Computed values

DFT (r2SCAN) gives orthorhombic Bi2CaO5 [Pbca] a linear pressure coefficient of E_g of 29.6 meV/GPa, a calculated change in band gap per unit volumetric strain of -2.38 eV, a calculated volume deformation potential of the minimum direct band gap of -2.38 eV and a bulk modulus −V(∂P/∂V) of 80.4 GPa.
DFT (r2SCAN) predicts that K2S2O7 [C2/c] has a linear pressure coefficient of E_g of 128 meV/GPa, a calculated change in band gap per unit volumetric strain of -3.26 eV, a calculated volume deformation potential of the minimum direct band gap of -3.47 eV and a bulk modulus −V(∂P/∂V) of 25.5 GPa.
DFT (r2SCAN) predicts that trigonal ordered Mg0.5Zn0.5O [P3m1] has a linear pressure coefficient of E_g of 19.2 meV/GPa, a calculated change in band gap per unit volumetric strain of -2.61 eV, a calculated volume deformation potential of the minimum direct band gap of -2.61 eV and a bulk modulus −V(∂P/∂V) of 136 GPa.
r2SCAN+rVV10 gives tetragonal ordered Mg0.2Cd0.8Te [I-4m2] a linear pressure coefficient of E_g of 80.1 meV/GPa, a calculated change in band gap per unit volumetric strain of -3.33 eV, a calculated volume deformation potential of the minimum direct band gap of -3.33 eV and a bulk modulus −V(∂P/∂V) of 41.6 GPa.
DFT (r2SCAN) gives tetragonal InFeCu2S4 [I-42m] a linear pressure coefficient of E_g of -8.0 meV/GPa, a calculated change in band gap per unit volumetric strain of 0.63 eV, a calculated volume deformation potential of the minimum direct band gap of 0.82 eV, a logarithmic volume derivative of the magnetic moment of 0.17 and a bulk modulus −V(∂P/∂V) of 79.5 GPa.
r2SCAN+rVV10 gives rhombohedral NbSeS [R3m] a linear pressure coefficient of E_g of -13.0 meV/GPa, a calculated change in band gap per unit volumetric strain of 0.48 eV, a calculated volume deformation potential of the minimum direct band gap of 0.97 eV, a logarithmic volume derivative of the magnetic moment of 0.63 and a bulk modulus −V(∂P/∂V) of 37.2 GPa.
r2SCAN+rVV10 gives triclinic C16H12MnN2O4 [P-1] a linear pressure coefficient of E_g of -152 meV/GPa, a calculated change in band gap per unit volumetric strain of 3.06 eV, a calculated volume deformation potential of the minimum direct band gap of 3.02 eV, a logarithmic volume derivative of the magnetic moment of -0.02 and a bulk modulus −V(∂P/∂V) of 20.1 GPa.
DFT (r2SCAN) gives rhombohedral Na2MgC2O6 [R-3] a linear pressure coefficient of E_g of 17.7 meV/GPa, a calculated change in band gap per unit volumetric strain of -1.29 eV, a calculated volume deformation potential of the minimum direct band gap of -2.64 eV and a bulk modulus −V(∂P/∂V) of 73.2 GPa. Experiment gives it a bulk modulus of 71.1 GPa (single crystal, synchrotron single-crystal XRD in a diamond-anvil cell to 13.7 GPa).